When Lu_Ta in wolframite-type scandium tantalate in P2/c (with 25% lutetium) is calculated with DD-RSH-CAM, the theoretical largest energy gap near the Fermi level is 3.353 eV, the theoretical HOMO-LUMO gap is 2.936 eV, the net μ_spin per cell is 2 μB and the maximum atom-resolved spin moment is 0.829 μB.
We ran LDA on orthorhombic Sn3CuO4 in Amm2 and found that its DOS within ~0.2 eV of E_F is 0.254 states/eV per atom.
We ran PBEsol on hexagonal Mg15Mn in P-6m2 and found that its cell length a is 6.299 Å and its unit-cell parameter c is 10.09 Å.
We ran PBEsol+DMFT on tetragonal FeRh5Ga4 in P4/mmm and found that its theoretical band gap is 0.00 eV.
When Si_Sn in tetragonal YRh5SnP2 in P4/mmm (site fraction 1/4) is calculated with r²SCAN+SOC, the substitutional energy is 0.42 eV.
When Zr substituting for Ba (6-fold site) in Ba3V2O8 in R-3m (16.7% Zr) is calculated with LC-ωPBE (remark: doubtful: the cells may differ in a second way, such as a distortion that only some of them made, so their differences needn't come from the stated change), the theoretical largest energy gap near the Fermi level is 8.577 eV, the theoretical HOMO-LUMO gap is 8.577 eV and the maximum atom-resolved spin moment is 1.554 μB. Measurements on undoped Ba3V2O8 (R-3m) find a band gap of 3.8 eV (powder, diffuse reflectance).
We ran PET-MAD-S 1.6 (machine-learned potential) on a L21 ScPt2In(110) slab (thickness t = 11.5 Å) and found that its surface energy is 1.05 J/m².
We ran r²SCAN+rVV10 on V_Zn^{×} in hexagonal BaNi3Zn2 in P6/mmm (36-atom cell, μ_i = μ_i(pure element)) and found that its formation enthalpy is 1.58 eV.
We ran PBEsol+DMFT on triclinic Y6Mn2Al2PS13 in P1 (remark: not the ground state) and found that its largest persistent d-electron local moment in the paramagnet is 4.495 μB and its maximum short-time (τ = 0) d-shell moment is 4.554 μB.
When Pt4PdZn5 in P4/mmm is calculated with r²SCAN, the E_f is -0.62 eV per atom.
We ran optB88-vdW on Bi substituting for Ca in CsCaHF2 in P4/mmm (1 in 6) and found that its net μ_spin per cell is 1 μB and its maximum atom-resolved spin moment is 0.530 μB.
When a tetragonal MnAgZn(100) slab in P4/nmm (thickness t = 4.2 Å) is calculated with PBEsol (remark: doubtful: the cell's symmetry or starting geometry may have kept it from a lower structure), the surface energy is 1.85 J/m².